Calculated properties

1. NbTaSi2 (No. 25): PBEsol mean atomic volume 15.6 Å³/atom
2. NiCuAl2 (P4/mmm): PBEsol mean atomic volume 12.3 Å³/atom
3. diamond (C), -1.5% uniaxial strain along [110], other dimensions held: r²SCAN static k value 5.8; vs measured: unstrained C (diamond, Fd-3m): static permittivity = 5.5
4. DyNi3Cu2In (No. 166): PBE mean atomic volume 14.9 Å³/atom
5. HfTiSi4 (No. 38), -1% biaxial strain in the (010) plane: PBE calculated bandgap 0.00 eV
6. CaPbSn2O6 (No. 123): PBEsol formation enthalpy -1.83 eV atom⁻¹
7. In2GaN2As (No. 156), -2% uniaxial strain along [0001]: PBE mean transverse strain ε_trans 0.581 %
8. InGaAlN3 (No. 44): PET-OMat-S (machine-learned potential) mean atomic volume 12.7 Å³/atom
9. 2H-SiC (No. 186), +3.38% shear strain between [0001] and [1-100]: revPBE (remark: without LO-TO splitting) ω_max(Γ) 809 cm-1; vs measured: unstrained SiC (3-layer polytype, F-43m): highest zone-centre phonon = 795 cm⁻¹ (Raman)
10. CuCo5Te8 (No. 216): PBEsol electronic DOS in a window of about ±0.4 eV centered on the Fermi energy 0.486 states/eV per atom
11. La2Mn2SnO9 (C2/m): r²SCAN magnetic moment per atom 0.43 Bohr magnetons per atom
12. Mg4SnSiO8 (No. 216), +3% biaxial strain in the (001) plane, other dimensions held: PBE lowest zone-center optical phonon frequency (negative if imaginary) 128.1 cm-1, average electronic part of the relative permittivity 3.469, zero-frequency electronic refractive index (directional average) 1.862, n_e − n_o -0.013